Simulation summary

compound & symmetry & system & theory & remark & result & experimental value \\
\hline
SrNbNO2 & P4mm & Y substituting for Sr, 1 in 8 & r2SCAN & - & a-axis lattice constant 3.928 angstrom; cell parameter along the c axis 4.511 angstrom; avg. dopant–NN distance (8 neighbors) 2.540 angstrom; volumetric strain based on volume per atom -0.873 % & - \\
orthorhombic Co$_5$NiGa$_6$ & Cmmm & - & PBEsol & - & a-axis lattice constant 4.016 angstrom; b-axis lattice constant 12.05 angstrom; cell parameter along the c axis 5.727 angstrom; density ρ 9.244 g/cc; average nearest-neighbor distance 2.458 angstrom; minimum nearest-neighbour distance 2.447 angstrom & - \\
tetragonal Ti$_3$Fe$_2$In & P4/mmm & - & r2SCAN & - & a-axis lattice constant 2.915 angstrom; cell parameter along the c axis 10.51 angstrom; density ρ 6.881 g/cc; average nearest-neighbor distance 2.604 angstrom; In–neighbour distance averaged over the 12 closest atoms 3.022 angstrom & - \\
orthorhombic CuAsSe & Pnma & - & r2SCAN & - & a-axis lattice constant 11.74 angstrom; b-axis lattice constant 3.931 angstrom; cell parameter along the c axis 5.571 angstrom; density ρ 5.617 g/cc; average nearest-neighbor distance 2.364 angstrom; minimum nearest-neighbour distance 2.349 angstrom & CuAsSe (Pbcn): density 5.5 g/cm³ (single crystal, measured density) \\
hexagonal V$_2$CrB$_6$ & P6/mmm & Nb substitutional on vanadium, 1 in 12 & r2SCAN & - & a-axis lattice constant 5.168 angstrom; cell parameter along the c axis 3.061 angstrom; avg. dopant–NN distance (12 neighbors) 2.348 angstrom; volumetric strain based on volume per atom 1.312 % & - \\
BaPtBi & P-6m2 & La substituting for Ba, 1 in 8 & r2SCAN & - & a-axis lattice constant 4.716 angstrom; cell parameter along the c axis 4.770 angstrom; avg. dopant–NN distance (12 neighbors) 3.562 angstrom; volumetric strain based on volume per atom -1.799 % & - \\
tetragonal La$_4$PdAg$_3$ & P4/mmm & Pt substitutional on Ag (14-fold site), 1 in 12 & r2SCAN & - & a-axis lattice constant 3.759 angstrom; cell parameter along the c axis 15.08 angstrom; avg. dopant–NN distance (14 neighbors) 3.472 angstrom; volumetric strain based on volume per atom -1.114 % & - \\
monoclinic Ba$_2$BiTaO$_6$ & C2/m & Ga substitutional on Bi, 1 in 4 & HSE06 & - & a-axis lattice constant 10.45 angstrom; b-axis lattice constant 6.052 angstrom; cell parameter along the c axis 6.129 angstrom & - \\
cubic BaPtGe & P2$_1$3 & - & r2SCAN & - & a-axis lattice constant 6.790 angstrom; density ρ 8.593 g/cc; average nearest-neighbor distance 2.692 angstrom; minimum nearest-neighbour distance 2.442 angstrom & a = 6.747 Å (diffraction) \\
TiSn3S7Se & R3m & Cl substituting for S (site 3 of 3), 1 in 14 & r2SCAN & - & a-axis lattice constant 7.484 angstrom; cell parameter along the c axis 17.52 angstrom; avg. dopant–NN distance (3 neighbors) 2.765 angstrom; volumetric strain based on volume per atom 1.110 % & - \\
monoclinic AgNCO & P2$_1$/m & As substitutional on N, 1 in 8 & r2SCAN+D3(BJ) & - & a-axis lattice constant 3.476 angstrom; b-axis lattice constant 6.181 angstrom; cell parameter along the c axis 5.655 angstrom; average distance from the dopant atom to the nearest neighboring atom 1.797 angstrom; volumetric strain based on volume per atom 6.672 % & - \\
Ba2LaRuO6 & R-3 & Sn_Ru, substitution level 1/4 & r2SCAN & not the ground state & a-axis lattice constant 6.110 angstrom; cell parameter along the c axis 14.74 angstrom; avg. dopant–NN distance (6 neighbors) 2.069 angstrom; volumetric strain based on volume per atom 1.229 % & - \\
tetragonal Fe$_4$Co$_2$SnSi & P$\bar{4}$m2 & Ru substitutional on Fe (13-fold site), 1 in 16 & r2SCAN & - & a-axis lattice constant 4.075 angstrom; cell parameter along the c axis 5.881 angstrom; avg. dopant–NN distance (13 neighbors) 2.671 angstrom; volumetric strain based on volume per atom 1.003 % & - \\
tetragonal Ga$_2$PSb & I$\bar{4}$2d & S substitutional on P, 1 in 10 & r2SCAN & - & a-axis lattice constant 5.814 angstrom; cell parameter along the c axis 11.54 angstrom; avg. dopant–NN distance (4 neighbors) 2.478 angstrom; volumetric strain based on volume per atom 1.055 % & - \\
MgCu2SiS4 & Pmn21 & Cr substituting for Cu, 1 in 8 & HSE06 & - & a-axis lattice constant 7.573 angstrom; b-axis lattice constant 6.512 angstrom; cell parameter along the c axis 6.232 angstrom; avg. dopant–NN distance (4 neighbors) 2.451 angstrom; volumetric strain based on volume per atom 1.245 % & - \\
Cs4KCuO2Te & P4/mmm & - & HSE06 & - & a-axis lattice constant 6.047 angstrom; cell parameter along the c axis 8.977 angstrom; density ρ 4.015 g/cc; average nearest-neighbor distance 2.680 angstrom; Te–neighbour distance averaged over the 12 closest atoms 4.006 angstrom & - \\
tetragonal TiTaIr$_2$Co$_4$ & P4mm & Ru substitutional on Ir, 1 in 8 & r2SCAN & - & a-axis lattice constant 3.722 angstrom; cell parameter along the c axis 7.245 angstrom; volumetric strain based on volume per atom -0.166 % & - \\
cubic RuFeRhGa & F$\bar{4}$3m & - & PBEsol & - & a-axis lattice constant 5.938 angstrom & - \\
tetragonal La$_2$Ni$_3$AlGe$_4$ & P$\bar{4}$m2 & Ga substitutional on Ge (site 1 of 3), 12.5% Ga & r2SCAN & - & a-axis lattice constant 4.160 angstrom; cell parameter along the c axis 10.21 angstrom; avg. dopant–NN distance (4 neighbors) 2.428 angstrom; volumetric strain based on volume per atom -0.029 % & - \\
monoclinic La$_6$CO$_5$ & C2/m & - & r2SCAN & - & a-axis lattice constant 6.379 angstrom; b-axis lattice constant 11.06 angstrom; cell parameter along the c axis 6.393 angstrom & - \\
tetragonal zinc aluminum selenide (ZnAl$_2$Se$_4$) & I4$_1$/amd & Te substitutional on Se, 1 in 32 & PBEsol & - & a-axis lattice constant 7.480 angstrom; cell parameter along the c axis 10.57 angstrom; avg. dopant–NN distance (4 neighbors) 2.667 angstrom; volumetric strain based on volume per atom 0.854 % & - \\
orthorhombic B$_5$N$_4$As & Imm2 & Zn substitutional on B (next to 3 N), 1 in 25 & PBEsol & - & a-axis lattice constant 2.708 angstrom; b-axis lattice constant 13.90 angstrom; cell parameter along the c axis 3.891 angstrom; avg. dopant–NN distance (3 neighbors) 1.878 angstrom; volumetric strain based on volume per atom 2.318 % & - \\
trigonal Ga$_5$AlN$_3$As$_3$ & P3m1 & Si substitutional on Ga (site 5 of 5), 1 in 15 & r2SCAN & - & a-axis lattice constant 3.591 angstrom; cell parameter along the c axis 17.77 angstrom; average distance from the dopant atom to the nearest neighboring atom 1.762 angstrom; volumetric strain based on volume per atom 0.418 % & - \\
wurtzite beryllium oxide & - & P substitutional on O, 4.17% P & r2SCAN & - & a-axis lattice constant 2.727 angstrom; cell parameter along the c axis 4.454 angstrom; avg. dopant–NN distance (4 neighbors) 1.987 angstrom; volumetric strain based on volume per atom 4.730 % & - \\